Simulation summary

At the HSE06 hybrid DFT level, a two-dimensional (2D) nanosheet of CdCaCl4 shows a calculated minimum vertical band gap of 5.555 eV. According to HSE06@PBE, Ge2ZrHfO6 (P4/mmm) has a calculated minimum vertical band gap of 2.739 eV. According to HSE06@PBE, tetragonal InLiO2 (biaxially strained by +3% in the (001) plane) has a calculated minimum vertical band gap of 3.864 eV. At the DFT-LDA level, ZrS2 (P42/nmc) shows a calculated minimum vertical band gap of 0.746 eV. According to GW (G0W0@PBE), A-type Y2O3 (P-3m1) has a calculated minimum vertical band gap of 6.031 eV. In experiments on Y2O3 (cubic, Ia-3), the band gap is 5.6 eV. According to PBE+SOC, GaAlO3 (R32) (-3.6% biaxial strain in the (10-10) plane, other dimensions held) has a calculated minimum vertical band gap of 4.612 eV. In the lab, GaAlO3 (alloy, R-3c) shows a band gap of 6.45 eV (film, XPS energy-loss onset). According to r2SCAN0, PbSi3C4 (P3m1) (uniaxial strain ∥ [11-20]: +1.5%, transverse dimensions constant) has a calculated minimum vertical band gap of 2.753 eV. At the DFT (PBE) level, RbAsF6 (R-3) (uniaxial strain ε = -2.4% along [0001]) shows a calculated minimum vertical band gap of 5.260 eV.